HSEsol predicts that the (110) surface of BaPdS2 in Cmcm (17.0 Å film) has a theoretical bandgap energy of 1.52 eV. HSE03 gives the (11-20) surface of Hf4ZnInC2 in P-6m2, No. 187 (8.2 Å thick) a theoretical bandgap energy of 0.00 eV. r2SCAN50 gives RbLiSnBr6 in P312 a theoretical bandgap energy of 5.84 eV. DFT-HSE06 predicts that AgInTiS3 in Cmcm, No. 63 has a theoretical bandgap energy of 0.40 eV. DFT-HSE06 predicts that the (110) surface of Fe2NiGa in F-43m, No. 216 (8.0 Å thick) has a theoretical bandgap energy of 0.00 eV. DFT-HSE06 predicts that a (001) film of ZrAg4 (about 14 Å thick ({110} on the underlying cubic axes)) has a theoretical bandgap energy of 0.00 eV. B3LYP predicts that Y2CuS2Te2O14 in P-1 has a theoretical bandgap energy of 3.95 eV. HISS gives the (100) surface of CaZn2Al2 in I4/mmm, No. 139 (6.1 Å thick) a theoretical bandgap energy of 0.00 eV. HSE03 gives lithium orthotantalate in C2/m, No. 12 a theoretical bandgap energy of 3.79 eV. Experimentally, Li3TaO4 (alloy, Fm-3m) has a band gap of 4.65 eV. HSE03 predicts that inverse trirutile Cr2TeO6 has a theoretical bandgap energy of 2.87 eV. DFT-r2SCAN predicts that the (11-20) surface of ZrHgS2 in R-3m (3.6 Å film) has a theoretical bandgap energy of 0.97 eV. N12 predicts that Cu2HgPbS3Se in Cm, No. 8 has a theoretical bandgap energy of 0.00 eV.